We ran PBEsol on a neutral O vacancy (4-fold site) in Sr2GaTaO6 (I4/m) (30-atom cell) and found that its mean radial displacement of the defect's first coordination shell (positive outward) is -0.241 Å and its largest displacement of a host atom is 0.513 Å.
When neutral Bi_Se in a sheet of Bi2Te2Se (supercell size: 35 atoms) is calculated with revPBE (remark: doubtful), the net spin magnetic moment per cell is 0.470 Bohr magnetons and the maximum site-projected spin moment is 0.136 Bohr magnetons.
We ran EAM (force field) on Ni3CuAl4 (Cmmm, no. 65) and found that its mean atomic volume is 13.4 Å^3/atom.
When the (001) surface of ZrNF (P21/c) (5.3 Å film) is calculated with PET-OMAD-S (machine-learned potential), the surface energy σ is 2.14 J/m^2.
When AuCuSn2 (P-6m2, no. 187) is calculated with PBE, the ΔH_f is -0.12 eV atom⁻¹.
Experimentally, LaCl3 (P63/m) has a band gap of 7.0 eV. When hexagonal LaCl3 is calculated with GW (G0W0 from PBEsol), the calculated VBM–CBM gap is 7.12 eV.
We ran PBEsol on the Nb2SC MAX phase (11-20) surface (8.2 Å thick) and found that its work function is 4.10 eV.
When MgZnSe2 (P3m1, no. 156) is calculated with MACE-MPA-0 (machine-learned potential), the elastic modulus C44 is 17.01 GPa.
We ran PBE on the PdAu (100) surface (P4/nmm, no. 129) (5.7 Å thick) and found that its work function is 5.19 eV.
We ran r²SCAN+rVV10 on a slab cut parallel to the (001) plane of AlN (film thickness ~10 Å) and found that its VBM depth below vacuum is 4.99 eV.
When RhCu2Al2 (R3m, no. 160) is calculated with r²SCAN, the electronic density of states near the Fermi level (within about 0.4 eV) is 0.443 states/eV per atom.
When the cubic BAs (110) surface (F-43m, no. 216) (15.3 Å thick) is calculated with r²SCAN, the electron affinity (EA) is 4.75 eV.
We ran PET-OMAD-S (machine-learned potential) on WGeSi (I4mm, no. 107) (remark: without LO-TO splitting) and found that its highest phonon wavenumber at q = 0 (without LO–TO splitting) is 355 cm-1.
We ran AM05 on the PbCrO4 (001) surface (P21/c, no. 14) (10.4 Å thick) (remark: doubtful) and found that its electron affinity (EA) is 5.37 eV.
When Mg3ZnGe2O8 (P-3m1) is calculated with MACE-MPA-0+D3(BJ) (machine-learned potential), the mean atomic volume is 11.1 Å^3/atom.
When the SnGe2C3 (010) surface (Imm2, no. 44) (H-passivated thin film, t = 10.0 Å) is calculated with r²SCAN, the excess energy per unit surface area vs. the bulk and free H2 molecules is -0.265 J/m^2.